PBEsol predicts that a Sb-on-Se substitution in a sheet of ZrSn2Se6 (1 out of 24) has a substitution energy E_sub of 0.7 eV.
PBEsol predicts that the neutral O interstitial in cesium tetrachloromanganate(II) (space group No. 12) (28-atom supercell) has a M_tot per cell of 0.000 Bohr magnetons and a maximum spin magnetic moment on a single atom of 4.334 Bohr magnetons.
HSE06 predicts that Sr4Ca3Au2 (010) (space group No. 12) (4.1 Å slab) (remark: doubtful: it includes the strain energy of another functional's geometry) has a surface energy per unit area of 0.4 J/m^2.
MACE-MPA-0 (machine-learned potential) gives Fe2CoNi (space group No. 47) a lowest zone-centre optic mode frequency (negative when imaginary) of 109.7 1/cm.
r2SCAN predicts that a neutral N vacancy (site 1 of 2) in ScHf5N6 (space group No. 12) (36-atom cell, μ_i = μ_i(pure element)) (remark: doubtful) has a defect formation enthalpy ΔH_f of 3.7 eV.
r2SCAN gives the (11-20) surface of RbHgBiBr6 (space group P312) (11.0 Å film) an average nearest-neighbor distance ⟨d_NN⟩ of 2.738 angstrom, an extent of the slab's atomic coordinates along the surface normal of 11.24 angstrom and a shortest nearest-neighbor distance of 2.482 angstrom.
rVV10 gives gallium(II) telluride (space group No. 166) (remark: doubtful: it relaxed to a cell whose proportions differ from the given one's by over 8%) a bulk modulus K of 27 GPa. Experiment gives GaTe (C2/m) a bulk modulus of 36.1 GPa (high-pressure diffraction).
PBEsol predicts that Bi substituting for Ir (site 1 of 2) in Ir2Si (space group Pnma) (1 in 16) has a substitution energy E_sub of 3.5 eV.
rVV10 gives a neutral S vacancy (site 6 of 8) in TaW2MoS8 (space group No. 1) (24-atom cell, μ_i = μ_i(pure element)) a defect formation enthalpy ΔH_f of 3.0 eV.
MEAM (force field) gives Co3Cu4 (space group No. 44) a bulk modulus K of 165 GPa.
SCAN gives a neutral P interstitial in Ta2BP (space group P63/mmc) (32-atom cell, from the pure elements) (remark: doubtful: it includes the strain energy of another functional's geometry) a defect formation enthalpy ΔH_f of 3.4 eV.
optB88-vdW gives the (100) surface of YRh2Zn4 (space group P42/mnm) (3.7 Å film) (remark: doubtful: it includes the strain energy of another functional's geometry) a surface energy per unit area of 1.4 J/m^2.